{"formula": "RbLiGeF₆", "sg": "P312, no. 149", "xc": "PBEsol", "cell volume per atom [A^3/atom]": 15}
{"formula": "Mn₄C₃O", "sg": "Cmmm, no. 65", "xc": "optPBE-vdW", "average DOS within approximately ±0.2 eV of the Fermi level [states/eV per atom]": 0.568, "spin polarization P close to the Fermi level [%]": -2.07, "maximum local spin moment [Bohr magnetons]": 2.783}
{"formula": "Ga₂BN₃", "sg": "Imm2, no. 44", "case": "under an applied pressure of 5 GPa", "xc": "HSE06", "remark": "doubtful", "m_e* [m0]": 0.31}
{"formula": "BaLu2PdO5", "sg": "P4/mbm", "xc": "PBEsol", "computed lowest direct band-gap energy E_dir [eV]": 2.084}
{"formula": "NiTiO₃ (nickel titanate)", "sg": "R3̄, no. 148", "xc": "SevenNet-0 (machine-learned potential)", "cell volume per atom [A^3/atom]": 10}
{"formula": "CrFe₂Ru", "sg": "I4/mmm, no. 139", "xc": "PBEsol+DMFT", "largest long-lived d-shell local moment in the paramagnetic state [Bohr magnetons]": 0.654, "max. d-shell μ_inst [Bohr magnetons]": 2.059, "quasi-particle mass in units of the bare band mass": 1.740}
{"formula": "MgZn₃Se₄", "sg": "C2/m, no. 12", "case": "at the lattice parameters of MgCd₃Se₄", "xc": "HSE06", "computed energy gap [eV]": 1.6}
{"formula": "HfZrC₂", "sg": "P4/mmm, no. 123", "xc": "r2SCAN", "remark": "without LO-TO splitting", "highest optical phonon frequency at Γ [1/cm]": 569}
{"formula": "CoPd₃Sn₄", "sg": "P3̄m1, no. 164", "xc": "MACE-MPA-0 (machine-learned potential)", "cell volume per atom [A^3/atom]": 20}
{"formula": "Nb5Se4", "sg": "I4/m", "xc": "HSE12s", "computed energy gap [eV]": 0.0, "expt.": "band gap = 0 eV (a metal, no gap)"}
{"formula": "Ba2NdRuO6", "sg": "Fm-3m", "xc": "PBEsol", "remark": "doubtful: the run may have ended in a false, metastable or unconverged electronic or spin state", "E_f [eV/atom]": -2.5}
{"formula": "AcRuCoO₆", "sg": "P3̄1c, no. 163", "xc": "PBEsol", "average DOS within approximately ±0.4 eV of the Fermi level [states/eV per atom]": 0.529, "spin polarization P close to the Fermi level [%]": 26.15, "maximum local spin moment [Bohr magnetons]": 1.250, "E − E(P312 ordering) [meV atom⁻¹]": -0.151}
{"formula": "ScO₂ (scandium dioxide)", "sg": "C2/m, no. 12", "case": "-1.2% biaxial strain parallel to (001)", "xc": "r2SCAN", "E_strain [meV atom⁻¹]": 3.104, "mean in-plane stress (negative in compression) [GPa]": -4.018}
{"formula": "C10H8BrP3O2", "sg": "P21/m", "xc": "r²SCAN+D3(BJ)", "remark": "doubtful", "unit-cell edge length b [Å]": 7.144}
{"formula": "C₆H₂₂N₂O₆P₂", "sg": "P2₁/c, no. 14", "xc": "HSE06+D3(BJ)", "computed lowest direct band-gap energy E_dir [eV]": 8.258}
{"formula": "HgCd5S2Te4", "sg": "P3m1", "xc": "PBEsol", "remark": "without LO-TO splitting", "highest optical phonon frequency at Γ [1/cm]": 269}
{"formula": "Ca₂In", "sg": "Cmcm, no. 63", "xc": "optB88-vdW", "remark": "doubtful: it includes the strain energy of another functional's geometry", "E_f [eV/atom]": -0.3}
{"formula": "SmFeSn", "sg": "P4/nmm", "xc": "PBEsol", "E_f [eV/atom]": -0.2}
{"formula": "PdAuAg₂", "sg": "P3̄m1, no. 164", "xc": "r2SCAN", "cell volume per atom [A^3/atom]": 20}
{"formula": "Ti₄C₃Pb", "sg": "R3̄m, no. 166", "xc": "PET-OMAD-S (machine-learned potential)", "cell volume per atom [A^3/atom]": 13}
{"formula": "CoNiAg₂", "sg": "P6̄m2, no. 187", "xc": "SevenNet-l3i5 (machine-learned potential)", "B_0 [GPa]": 138}
{"formula": "LiAs₃O₈", "sg": "C2/m, no. 12", "xc": "HSE06+BSE", "binding energy E_bind of the lowest momentum-direct exciton [eV]": 0.656, "E_opt (first bright exciton) [eV]": 2.528}
{"formula": "Ba₃Sn₅", "sg": "Cmcm, no. 63", "case": "+3% biaxial strain parallel to (001)", "xc": "PET-MAD-S 1.6 (machine-learned potential)", "E_strain [meV atom⁻¹]": 10.70, "mean in-plane stress (negative in compression) [GPa]": 1.501}
{"formula": "Mg2ScSbO6", "sg": "R3", "xc": "BEEF-vdW", "cell volume per atom [A^3/atom]": 11}